First-principles data

## Heusler HfNi2Al (Fm-3m)
PBEsol results
volume: 13.6 Å³/atom

## GeSi$_3$ (#156), ε$_{biax}$ = -2% in the (0001) plane
Tersoff (force field) results
volume: 20.0 Å³/atom

## magnesium zinc oxide Mg$_2$ZnO$_3$ (#139), ε$_{biax}$ = +2.25% in the (001) plane
PBEsol results
volume: 9.8 Å³/atom

## lonsdaleite germanium, 2H diamond input geometry
PET-OMAD-S (machine-learned potential) results
volume: 22.8 Å³/atom
measured: Ge (Fd-3m): volume = 22.63 Å³/atom (298 K, diffraction)

## hcp elemental cadmium, ε$_{biax}$ = +0.75% in the (10-10) plane
PBEsol results
volume: 21.1 Å³/atom
measured: unstrained Cd (P63/mmc): volume = 21.59 Å³/atom (diffraction)

## CsCl-type ruthenium monoaluminide, ε$_{biax}$ = -3% in the (001) plane
PBEsol results
volume: 12.8 Å³/atom
measured: unstrained RuAl (Pm-3m): volume = 13.39 Å³/atom (diffraction)

## yttrium scandium gallium nitride YScGa$_2$N$_4$ (#99)
PBEsol results
volume: 11.4 Å³/atom

## TiS (titanium monosulphide) (#187)
revTPSS results
volume: 14.7 Å³/atom
measured: TiS (R-3m): volume = 14.86 Å³/atom (diffraction)

## beryllium zinc sulfide BeZnS$_2$ (#115), under uniaxial strain of -1.2% in the [001] direction
SCAN results
volume: 16.8 Å³/atom

## ZrAgCuAl intermetallic (#99)
PBE results
volume: 16.9 Å³/atom

## antiperovskite Sr$_3$NSb (#221), at a pressure of 1 GPa
PET-OMat-S (machine-learned potential) results
volume: 27.8 Å³/atom

## 3C-carborundum, under uniaxial strain of +2% in the [110] direction
EDIP (force field) results
volume: 10.5 Å³/atom
measured: unstrained SiC (F-43m): volume = 10.35 Å³/atom (diffraction)

## zinc-blende beryllium telluride, at a pressure of 2 GPa
LAK results
volume: 22.6 Å³/atom

## Nb$_2$AlC MAX phase (#194)
PBE results
volume: 14.6 Å³/atom

## MgGeN2 (P3m1)
PET-MAD-S 1.6 (machine-learned potential) results
volume: 12.0 Å³/atom

## fcc elemental rhodium
MACE-MPA-0 (machine-learned potential) results
volume: 14.1 Å³/atom
measured: volume = 13.75 Å³/atom (diffraction)